Computed values

Calculations on the (100) face of LaPdCuSn$_2$ [P4/nmm] (6.7 Å slab) with HISS yield a calculated band gap of 0.00 eV.
Calculations on a neutral P vacancy (VP) (9-fold site) in NbCoP [P31m] (27-atom simulation cell) with PBEsol yield a density of states within about 0.4 eV of the Fermi level of 0.716 states/eV per atom.
Calculations on the (101) surface of Rh5InAl4 [P4/mmm] (8.7 Å film) with HSE06 yield a calculated band gap of 0.00 eV.
Calculations on Zr$_4$N$_3$ [I4/mmm] with r2SCAN yield a volume of 13.9 Å³/atom.
Calculations on LaScRu$_2$O$_6$ [R3] with MACE-MPA-0 (machine-learned potential) yield a bulk modulus of 149 GPa.
Calculations on Pt substituting for Rh (site 2 of 4) in Ca3Rh8In [R3m] (1 in 32) with PBEsol yield a substitution energy of -0.99 eV.
With HSE06, we obtain for Hf$_2$CrRh [P4/mmm] a calculated band gap of 0.00 eV.
Calculations on Cu$_2$ZnGeSe$_4$ [Fmm2] with PBEsol yield a volume of 21.4 Å³/atom. When Cu2ZnGeSe4 (I-42m) is measured, the volume is 21.73 Å³/atom (diffraction).